Simulation summary

In2GaP3 (Imm2), (010) surface, 18.2 Å film by rVV10 => calculated bandgap 0.89 eV
Al4BAs5 (Cm), Ti substituting for Al (site 3 of 4), 1 in 12 by r2SCAN (remark: doubtful: the moment doesn't fit the electron count, so bands are partly filled on this k-mesh) => calculated widest band gap in the vicinity of the Fermi level 0.589 eV, calculated ε(lowest unoccupied) − ε(highest occupied) 0.000 eV
CsAs4F13 (I-4), neutral F vacancy (site 2 of 4), 36-atom cell by HSE06@PBE (remark: doubtful) => calculated widest band gap in the vicinity of the Fermi level 2.700 eV
YTiGe (P4/nmm), (100) slab, 6.0-Å-thick slab by revPBE => work function Φ 2.90 eV
TiAl2 (Cmmm), neutral Ti vacancy, 36-atom cell, Ti-rich by SevenNet-l3i5 (machine-learned potential) => formation enthalpy 1.90 eV
Ni₂Cu₃ (Immm), (001) slab, 6.2-Å-thick slab by revPBE (remark: doubtful) => density of electronic states g(E) within roughly 0.2 eV on either side of the Fermi level 1.034 states/eV per atom
MgZn₂S₃ (P3m1), +1% in-plane biaxial strain, (0001)-oriented (pseudocubic {111}) by LDA => unit cell dimension a 3.838 Å, unit cell dimension c 9.305 Å
FeCoNi (Imm2), (010) slab, 7.0-Å-thick slab by MEAM (force field) => γ_surf 2.22 J/m2
SbI₃ClF₇ (P1) by PBE+D3(BJ) (remark: doubtful) => direction-averaged hole mass m_h (harmonic mean) 4.456 m₀
ilmenite-type LiNbO₃ (R3̄) by PET-OMat-S (machine-learned potential) => G_Hill 31.26 GPa, Hill-averaged Young's modulus 82.90 GPa, elastic stiffness c11 194.0 GPa, elastic stiffness c12 92.92 GPa, elastic stiffness c13 22.38 GPa, elastic stiffness c33 109.5 GPa [measured: LiNbO3 (R3c): shear modulus = 68 GPa, Young's modulus = 170 GPa]
rock-salt ZrN (Fm-3m), Hf substituting for Zr, 1 in 16 by LDA (remark: doubtful: it includes the strain energy of another functional's geometry) => substitutional energy -0.01 eV
SnSi₇ (P4̄m2), phosphorus dopant on a silicon site (P_{Si}) (site 3 of 4), site fraction 1/28 by PBE => unit cell dimension a 3.975 Å, unit cell dimension c 11.10 Å, mean distance between the dopant and its 4 nearest neighbours 2.367 Å, relative variation of the volume per atom -0.792 %
InGa₂Al₂Sb₅ (R3m), (112̄0) slab, 6.7-Å-thick slab by r2SCAN (remark: doubtful: it includes the strain energy of another functional's geometry) => γ_surf 0.58 J/m2
rutile (TiO₂), (100) slab, 9.2-Å-thick slab by PBEsol => γ_surf 0.80 J/m2 [measured: TiO2 (rutile, P42/mnm): mean surface energy = 2.2 J/m² (surface enthalpy)]
BN (F-43m), (110) surface, 5.1 Å film by LAK => valence band maximum below the vacuum level 6.77 eV
CrNb₂CN₂ (Immm), (001) slab, 13.8-Å-thick slab by PBEsol => γ_surf 2.02 J/m2
TaVO₅ (P2₁/m), (010) slab, 3.7-Å-thick slab by HSE06 => calculated minimum direct band gap 3.304 eV
monoclinic HfO2 (P21/c) by SevenNet-l3i5 (machine-learned potential) => average volume per atom 11.7 Å3/atom [measured: volume = 11.53 Å³/atom (diffraction)]
Cd2V2O7 (C2/m) by r2SCAN => average volume per atom 14.1 Å3/atom [measured: Cd2V2O7 (P-1): volume = 12.79 Å³/atom (296 K, diffraction)]
L10 CoNi, (110) slab, 10.3-Å-thick slab by r2SCAN (remark: doubtful: it includes the strain energy of another functional's geometry) => γ_surf 2.51 J/m2
Cs₃RbCl₄ (Im3̄m) by vdW-DF-cx => formation energy from the elements -2.44 eV/atom
TiTaSi4 (F222), (110) surface, 8.3 Å film by PBEsol => work function Φ 4.29 eV
NiSi (Pmmn), (010) slab, 6.5-Å-thick slab by LDA => density of electronic states g(E) within roughly 0.2 eV on either side of the Fermi level 0.347 states/eV per atom
SnBiSbTe₄, two-dimensional structure by HSEsol => calculated bandgap 0.37 eV
WMoSi₄, slab cut parallel to the (010) plane, ~8 Å thick ({001} of the parent tetragonal lattice) by PBE => work function Φ 4.43 eV
BiVS₄ (P6̄m2), lead dopant on a bismuth site (Pb_{Bi}), site fraction 1/4 by LDA (remark: doubtful: it includes the strain energy of another functional's geometry) => substitutional energy -0.39 eV
MnSe₂ (Pa3̄), (001) slab, 11.6-Å-thick slab by r2SCAN (remark: not the ground state; doubtful: it includes the strain energy of another functional's geometry) => γ_surf -0.07 J/m2
CuPt-ordered Ga₂AsSb by PET-OMAD-S (machine-learned potential) => average volume per atom 25.6 Å3/atom
CaZn₂Ge₂ (P4/nmm), (100) slab, 4.2-Å-thick slab by PBE+D3(BJ) => density of electronic states g(E) within roughly 0.2 eV on either side of the Fermi level 0.384 states/eV per atom
Sr2PbO4-type Cd₂SnO₄, (010) slab, 10.0-Å-thick slab by SevenNet-0 (machine-learned potential) => γ_surf 0.73 J/m2
CsBSe₃ (P2₁/c), (001) slab, 6.1-Å-thick slab by HSE06@PBE => calculated minimum direct band gap 2.549 eV
GaAl₂Sb₃ (P3m1), (112̄0) slab, 8.8-Å-thick slab by PBE+D3 => valence band maximum below the vacuum level 4.75 eV